CdZn2S3 [I-4m2], (100) surface, 3.9 Å film by PBE => theoretical band gap 2.34 eV
ReWS4 [Pm, No. 6] by MS2 => theoretical band gap 0.00 eV
CsRbO6Cl2 [R3m, No. 160] by HSE06@PBE => theoretical band gap 7.04 eV
Na2BiSbSe4 [Imma, No. 74] by PBE0 => theoretical band gap 2.19 eV
(001)-oriented fcc NiH surface, t_film = 7.4 Å by PBEsol => theoretical band gap 0.00 eV
In4AlGaP3As3 [Cm, No. 8] by LDA => theoretical band gap 0.16 eV
AuCuSb2 [P-3m1], (10-10) surface, 7.4 Å film by LDA => theoretical band gap 0.00 eV
Li4Mg3Bi [Im-3m] by r2SCAN => theoretical band gap 0.00 eV
PtS2 [P-3m1], sheet, 1 layer by PBE => theoretical band gap 1.80 eV [lab value: PtS2 (1T layered, P-3m1): band gap = 1.03 eV (few layers, film, 3.8 nm, 77 K, STS)]
(100)-oriented Cs2NF surface [Imm2, No. 44], t_film = 3.7 Å by r2SCAN => theoretical band gap 0.00 eV
Y3ScHfZrO10 [Cm, No. 8] by WC => theoretical band gap 4.34 eV
Au, (110) film, about 9 Å thick by rSCAN => theoretical band gap 0.00 eV